{"compound": "Au2Zr", "space_group": "I4/mmm", "method": "DFT-PBEsol", "remark": "without LO-TO splitting", "highest Γ-point phonon frequency [cm⁻¹]": 191}
{"compound": "NbZr2HfO8", "space_group": "Pmm2", "system": "ε_[100] = +3%, uniaxial", "method": "DFT-PBE", "computed E_gap [eV]": 0.00}
{"compound": "Mo3WSe2Te6", "space_group": "P3m1", "system": "ε_[0001] = -0.75%, uniaxial", "method": "rVV10", "atomic volume [Å3/atom]": 25.1}
{"compound": "InSe (indium monoselenide)", "space_group": "I4/mcm", "method": "PET-OMAD-S (machine-learned potential)", "lowest zone-center optical phonon frequency (negative if imaginary) [cm⁻¹]": -30.92}
{"compound": "WMoSe2Te2", "space_group": "P-6m2", "system": "+2.25% uniaxial strain along [1-100]", "method": "optB88-vdW", "remark": "without LO-TO splitting", "highest Γ-point phonon frequency [cm⁻¹]": 278}
{"compound": "Zn2Be2S3Se", "space_group": "P3m1", "method": "revPBE", "hole conductivity effective mass (directional harmonic mean) [m_e]": 0.423}
{"compound": "PbAu2BaO4", "space_group": "C2/m", "system": "biaxially strained by +1.5% in the (001) plane", "method": "DFT-PBE", "longest center-to-vertex distance in the Ba coordination polyhedron [Å]": 2.782, "ε_⊥ (normal to the (001) plane) [%]": -1.562}
{"compound": "TiHf4N5", "space_group": "I4/mmm", "method": "PET-MAD-S 1.6 (machine-learned potential)", "E_f [eV atom⁻¹]": -1.92}
{"compound": "Al4Ga3Sb5As2", "space_group": "R3m", "method": "PW91", "computed E_gap [eV]": 0.00}
{"compound": "Al2Ga3InN6", "space_group": "P3m1", "system": "biaxially strained by -1.2% in the (0001) plane", "method": "DFT-PBE", "computed E_gap [eV]": 0.84}
{"compound": "wurtzite aluminum arsenide", "system": "lattice parameters set to GaAs values", "method": "DFT-PBE", "m_e* [m_e]": 0.13, "lab value": "unstrained AlAs (zincblende, F-43m): electron mass = 0.35 m_e (X minimum)"}
{"compound": "GaInO3", "space_group": "Cm", "method": "DFT (LDA)", "m_e* [m_e]": 0.18}
{"compound": "Mo3ReS5Se3", "space_group": "P3m1", "system": "+2.4% uniaxial strain along [11-20]", "method": "r2SCAN+rVV10", "computed E_gap [eV]": 0.00}
{"compound": "Ag2CuSn", "space_group": "Pm", "system": "+2.4% biaxial strain in the (001) plane", "method": "DFT-PBEsol", "unit-cell parameter a [Å]": 5.166, "b [Å]": 4.692, "unit-cell parameter c [Å]": 5.650, "ρ [g/cm3]": 9.658, "average nearest-neighbor distance [Å]": 2.753, "shortest Cu–neighbor distance in the first coordination shell [Å]": 2.712}
{"compound": "CsCl-type ruthenium monosilicide", "system": "at 6 gigapascals", "method": "DFT (r2SCAN)", "atomic volume [Å3/atom]": 12.1}
{"compound": "HfC", "space_group": "P-6m2", "method": "DFT-PBEsol", "atomic volume [Å3/atom]": 13.0}
{"compound": "rhombohedral antimony", "space_group": "R-3m", "system": "+6.75% shear, axes [0001] and [1-100]", "method": "PET-OMat-S (machine-learned potential)", "strain-induced change in total energy [meV/atom]": 10.20, "σ_shear [GPa]": 1.478}
{"compound": "Ni", "space_group": "Fm-3m", "method": "DFT-PBEsol", "atomic volume [Å3/atom]": 10.4, "lab value": "volume = 10.94 Å³/atom (293 K, diffraction)"}
{"compound": "TaBiBa2O6", "space_group": "R-3", "system": "ε_[1-100] = +1%, uniaxial", "method": "DFT-PBE", "remark": "doubtful: the cells may differ in a second way, such as a distortion that only some of them made, so their differences needn't come from the stated change", "atomic volume [Å3/atom]": 16.2}
{"compound": "ReW2O9", "space_group": "Cmmm", "method": "DFT (r2SCAN)", "remark": "doubtful: it includes the strain energy of another functional's geometry", "E_f [eV atom⁻¹]": -2.05}
{"compound": "zinc-blende GaAs", "space_group": "F-43m", "method": "HSEsol", "computed E_gap [eV]": 1.32, "lab value": "band gap = 1.42 eV (sphalerite, 298 K)"}
{"compound": "VMnO4", "space_group": "Cmcm", "system": "ε_[100] = -3%, uniaxial", "method": "DFT (LDA)", "atomic volume [Å3/atom]": 10.5}
{"compound": "Ti3ZrN4", "space_group": "R-3m", "method": "DFT-PBEsol", "unit-cell parameter a [Å]": 3.039, "unit-cell parameter c [Å]": 29.80, "ρ [g/cm3]": 6.080, "average nearest-neighbor distance [Å]": 2.133, "shortest Zr–neighbor distance in the first coordination shell [Å]": 2.239, "longest center-to-vertex distance in the Zr coordination polyhedron [Å]": 2.239}
{"compound": "ZrHf2S6", "space_group": "P-3m1", "method": "PBE+D3(BJ)", "unit-cell parameter a [Å]": 3.616, "unit-cell parameter c [Å]": 17.25, "ρ [g/cm3]": 5.444, "average nearest-neighbor distance [Å]": 2.546, "shortest S–neighbor distance in the first coordination shell [Å]": 2.543, "longest center-to-vertex distance in the S coordination polyhedron [Å]": 2.553}
{"compound": "PtZrS4", "space_group": "P2/m", "system": "biaxially strained by -0.75% in the (100) plane", "method": "vdW-DF2", "computed lowest direct band-gap energy E_dir [eV]": 0.941}
{"compound": "ZrTaCN", "space_group": "P3m1", "method": "DFT-PBE", "atomic volume [Å3/atom]": 12.0}
{"compound": "PbSn3S2Se2", "system": "atomically thin sheet, in-plane ε_xx = ε_yy = +1.5%", "method": "PBE0@PBE", "remark": "doubtful", "electron affinity [eV]": 2.83}
{"compound": "3R-MoSSe", "space_group": "R3m", "system": "ε_[11-20] = -2%, uniaxial", "method": "GFN1-xTB (tight binding)", "atomic volume [Å3/atom]": 18.4}
{"compound": "1T-tungsten ditelluride", "space_group": "P-3m1", "method": "DFT (r2SCAN)", "density of states at the Fermi level [states/eV per atom]": 0.305, "average electron speed at the Fermi level [10⁵ m/s]": 3.674}
{"compound": "Al2Sn2AgNi", "space_group": "P-6m2", "method": "DFT-PBE", "ρ [g/cm3]": 6.346, "average nearest-neighbor distance [Å]": 2.650, "unit-cell parameter a [Å]": 4.292, "unit-cell parameter c [Å]": 7.512, "mean distance d_avg of the 11 nearest atoms from the Ni site [Å]": 2.992}
{"compound": "BiPb2", "space_group": "P6/mmm", "method": "DFT-PBEsol", "remark": "without LO-TO splitting", "highest Γ-point phonon frequency [cm⁻¹]": 87}
{"compound": "BaSrPb2O6", "space_group": "P4mm", "method": "DFT (r2SCAN)", "ρ [g/cm3]": 7.833, "average nearest-neighbor distance [Å]": 2.277, "unit-cell parameter a [Å]": 4.267, "unit-cell parameter c [Å]": 8.564, "mean distance d_avg of the 6 nearest atoms from the Pb site [Å]": 2.138}